Computed values

Within BEEF-vdW, tungsten carbide (WC2) (space group R-3m, #166) is found to have a V/N of 9 Å³ per atom.

Within vdW-DF2, lithium copper scandium selenide (LiCuSc2Se4) (space group I-42m, #121) is found to have a V/N of 27 Å³ per atom.

Ni2CuAl (space group P4/mmm) was studied in r²SCAN, where its V/N equals 11 Å³ per atom.

PbRbSbBr4Cl2 (space group C2, #5) was studied in PET-MAD-S 1.6 (machine-learned potential), where its V/N equals 39 Å³ per atom.

Within LDA, Ga2STe2 (space group I4_1md, #109) is found to have a V/N of 33 Å³ per atom.

YCu4Al2 intermetallic (space group I4/mmm, #139) was studied in r²SCAN+SOC, where its V/N equals 15 Å³ per atom.

Within WC, RhCu2Al (space group I4/mmm) is found to have a V/N of 13 Å³ per atom.

ullmannite-type BiIrSe was studied in GGA-PBEsol, where its V/N equals 21 Å³ per atom.

cadmium mercury beryllium sulfide (Cd2HgBeS4) (space group Pmm2, #25) was studied in r²SCAN0+SOC, where its V/N equals 22 Å³ per atom.

HfIr2In (space group I4/mmm) was studied in HSE, where its V/N equals 17 Å³ per atom.

BaAg2Br8 (space group I422) was studied in r²SCAN (remark: doubtful: it relaxed to a cell whose proportions differ from the given one's by over 8%), where its V/N equals 34 Å³ per atom.

Within r²SCAN, AlY2LuO6 (space group P3m1) is found to have a V/N of 12 Å³ per atom.

beryllium cadmium oxide (BeCdO2) (space group I-42d, #122) (ε_[100] = -2%, uniaxial) was studied in SCAN+rVV10, where its V/N equals 10 Å³ per atom.

Within GGA-PBEsol, silver indium sulfide (AgInS2) (space group R3m, #160) is found to have a V/N of 24 Å³ per atom. As measured, AgInS2 (R-3m) has a volume of 19.76 Å³/atom (diffraction).

Within HSE, L12 AlPt3 (ε_[111] = -0.75%, uniaxial) is found to have a V/N of 15 Å³ per atom.

Within mBEEF, Cu3In intermetallic (space group Pm-3m, #221) is found to have a V/N of 14 Å³ per atom.

Within HISS, Ga5InBAs7 (space group R3m, #160) (ε_[0001] = -3%, uniaxial) is found to have a V/N of 22 Å³ per atom.

hafnium tantalum niobium carbide (HfTaNbC2) (space group C2, #5) was studied in HSE, where its V/N equals 14 Å³ per atom.

Within rSCAN, NbRhSi (space group F-43m) is found to have a V/N of 17 Å³ per atom. In the lab, NbRhSi (Pnma) shows a volume of 14.48 Å³/atom (diffraction).

Within r²SCAN, stannite-type CdCu2GeTe4 (ε_[001] = -1.6%, uniaxial) is found to have a V/N of 29 Å³ per atom.

cadmium indium nitride (Cd2InN) (space group R-3m, #166) was studied in GGA-PBEsol, where its V/N equals 18 Å³ per atom.

Within HSE, lithium rhodium oxide (Li3RhO4) (space group Cmmm, #65) (under biaxial strain of -2% in the (010) plane) is found to have a V/N of 9 Å³ per atom.

Within HSE, PtRuCuAl3 intermetallic (space group Pmm2, #25) is found to have a V/N of 16 Å³ per atom.

barium yttrium fluoride (BaYF5) (space group P4/mmm, #123) (under biaxial strain of -2.25% in the (001) plane) was studied in BLYP, where its V/N equals 15 Å³ per atom.

SiO2 (space group I-42d, #122) was studied in r²SCAN, where its V/N equals 15 Å³ per atom. When SiO2 (P3221) is measured, the volume is 12.54 Å³/atom (diffraction).

Within MACE-MPA-0 (machine-learned potential), HgZn2S3 (space group Cm) is found to have a V/N of 22 Å³ per atom.

Within MS2, Li3YP2 (space group P-3m1) is found to have a V/N of 16 Å³ per atom.

Within PET-MAD-S 1.6 (machine-learned potential), niobium antimonide (Nb3Sb) (space group Pm-3n, #223) is found to have a V/N of 19 Å³ per atom. Experimentally, it has a volume of 18.24 Å³/atom (diffraction).

Within BEEF-vdW, Pt2TeSSe2 (space group C2/m, #12) (remark: doubtful: it relaxed to a cell whose proportions differ from the given one's by over 8%) is found to have a V/N of 25 Å³ per atom.

Within HSE, Sc2InGa2N5 (space group I4mm) is found to have a V/N of 11 Å³ per atom.

Within r²SCAN0, YGaN2 (space group P2/m) is found to have a V/N of 12 Å³ per atom.

Within PET-OMat-S (machine-learned potential), Cu3RhAl4 intermetallic (space group Cmmm, #65) is found to have a V/N of 13 Å³ per atom.